Simulation summary

crystal  space group  system  theory  result  experiment
hcp Mg  -  +2% biaxial strain in the (0001) plane  PW91  average DOS within approximately ±0.2 eV of the Fermi level 0.426 states/eV per atom; mean Fermi velocity ⟨vF⟩ 10.05 10⁵ m/s; energy difference ΔE with respect to the unstrained lattice 3.587 meV/atom; average in-plane stress (σxx + σyy)/2 (tensile > 0) 1.348 GPa  -
wurtzite InAs  P63mc  -2% biaxial strain in the (0001) plane  HSE06  calculated energy band gap 0.28 eV  InAs (wurtzite, P63mc): band gap = 0.44 eV (nanostructure, 300 K, polarized photocurrent spectroscopy)